Computed values

PBEsol predicts that a neutral vacant Cu site (VCu) (next to 10 Cu) in CaCu11Si (space group P-1) (supercell of 26 atoms) has an average DOS within approximately ±0.4 eV of the Fermi level of 0.330 states/eV per atom.

HISS+SOC predicts that a (100)-oriented surface of Bi2O2Se (bismuth oxyselenide) (space group C2/c) (t_film = 12.4 Å) (remark: doubtful: it includes the strain energy of another functional's geometry) has a surface energy γ of 0.11 J/m^2.

HSE06 predicts that substitutional Ga on the Pt site (GaPt) in Pt2Ni3 (space group I4/mmm) (1 in every 10 substituted) (remark: doubtful: the cells may be in different spin or electronic states, so their differences needn't come from the stated change) has an average DOS within approximately ±0.4 eV of the Fermi level of 0.331 states/eV per atom, a spin polarization near E_F of -19.14 %, a net spin magnetization integrated over the cell of 16.66 Bohr magnetons and a max. atomic spin moment m_s of 1.210 Bohr magnetons.

PBEsol predicts that LaInOSe2 (space group Aem2) has a mean atomic volume of 22.4 Å³ per atom.

PBEsol predicts that a (010)-oriented surface of Ga3Al2As3Sb2 (space group Cm) (t_film = 6.2 Å) has a theoretical energy gap of 0.00 eV.

PBEsol gives a (11-20)-oriented surface of Ca4La (space group R-3m) (t_film = 5.7 Å) a work function φ of 2.87 eV.

LAK predicts that substitutional Sn on the P site (SnP) in PNF2 (space group Cmc21) (1 in every 8 substituted) has a net spin magnetization integrated over the cell of 1 Bohr magnetons and a max. atomic spin moment m_s of 0.580 Bohr magnetons.

TM predicts that a (110)-oriented surface of ordered Ba0.75Ca0.25 (space group P4/mmm) (t_film = 10.1 Å) has a work function φ of 2.54 eV.

As measured, undoped ZnP2 (beta, monoclinic, P21/c) has a band gap of 1.6 eV (exciton optical spectroscopy). HSE06 gives a boron dopant on a zinc site (site 1 of 2) in beta-ZnP₂ (space group P2₁/c) (site fraction 1/8) (remark: doubtful: the moment doesn't fit the electron count, so bands are partly filled on this k-mesh) a theoretical largest energy gap near the Fermi level of 0.681 eV, a theoretical highest occupied to lowest unoccupied eigenvalue gap of 0.000 eV, a net spin magnetization integrated over the cell of 0.750 Bohr magnetons and a max. atomic spin moment m_s of 0.055 Bohr magnetons.

MACE-MPA-0 (machine-learned potential) gives TiNiCuAl (space group Imm2) a mean atomic volume of 13.2 Å³ per atom.

vdW-DF-cx predicts that HfTa4CN3 (space group Cm) (remark: doubtful: it includes the strain energy of another functional's geometry) has an energy of mixing ΔE_mix (reference states: HfTa4N4 and HfTa4C4, both in space group I4/m) of 1.671 meV atom⁻¹.

HSEsol gives HfAl2Ga (space group F222) a theoretical energy gap of 0.00 eV.